DFT results

Task: estimate the rev-vdW-DF2 result for Ge2As2Se5 (P-3m1).
Answer: V/N 22.8 Å³/atom

Q: What does r²SCAN+U give for GaCrF6 (No. 148)?
A: The V/N is 11.6 Å³/atom.

Q: What does DFT-r2SCAN give for Ba2Cr2Ti4O13 (No. 12)?
A: The V/N is 12.5 Å³/atom.

Q: What does DFT-r2SCAN give for Y5HfN5 (C2/m)?
A: The V/N is 15.4 Å³/atom.

Q: What does DFT-r2SCAN give for TbAgOS (No. 129)?
A: The V/N is 17.2 Å³/atom.

Task: estimate the r²SCAN+D4 result for 1T-ZrTe2 (No. 164).
Answer: V/N 31.5 Å³/atom

Task: estimate the DFT-r2SCAN result for EuGdAlO4 (I4mm).
Answer: V/N 11.9 Å³/atom

Task: estimate the r²SCAN+D4 result for Ge4As2Te7 (R-3m).
Answer: V/N 27.2 Å³/atom

Q: What does DFT-r2SCAN give for ZrCoGe (Pnma)?
A: The V/N is 15.6 Å³/atom.

Q: What does DFT-r2SCAN give for In3GaTe4 (No. 121)?
A: The V/N is 32.2 Å³/atom.

Task: estimate the DFT-r2SCAN result for Ca5Cr2N7 (P-1).
Answer: V/N 14.1 Å³/atom

Q: What does r²SCANh give for Ruddlesden–Popper Sr4Ti3O10?
A: The V/N is 12.5 Å³/atom.

Task: estimate the DFT-r2SCAN result for BaGe (Cmcm).
Answer: V/N 33.1 Å³/atom
In experiments on it, the volume is 32.45 Å³/atom (diffraction).

Q: What does r²SCAN+U+rVV10 give for Fe7Ge5O18 (No. 1)?
A: The V/N is 10.1 Å³/atom.

Q: What does DFT-r2SCAN give for Cr3AlC2 (P63/mmc)?
A: The V/N is 10.9 Å³/atom.

Task: estimate the HSEsol result for CuAu-I ordered InGaAs2.
Answer: V/N 24.9 Å³/atom

Q: What does DFT-HSE06 give for BaSr2O3 (No. 71)?
A: The V/N is 18.5 Å³/atom.

Q: What does DFT-r2SCAN give for NbCuAl (No. 38)?
A: The V/N is 14.5 Å³/atom.

Task: estimate the r²SCAN+rVV10 result for ScSbSe (P4/nmm).
Answer: V/N 23.9 Å³/atom

Task: estimate the DFT-r2SCAN result for Ta6W5Ru (No. 71).
Answer: V/N 16.6 Å³/atom

Q: What does DFT-r2SCAN give for Ti4CN3 (No. 166)?
A: The V/N is 9.6 Å³/atom.

Task: estimate the DFT-r2SCAN result for Pd3Ge4 (R-3m).
Answer: V/N 17.4 Å³/atom

Task: estimate the r²SCAN+rVV10 result for AgHg2AlTe4 (No. 121).
Answer: V/N 32.5 Å³/atom

Q: What does DFT-r2SCAN give for VP2 (No. 12)?
A: The V/N is 13.6 Å³/atom.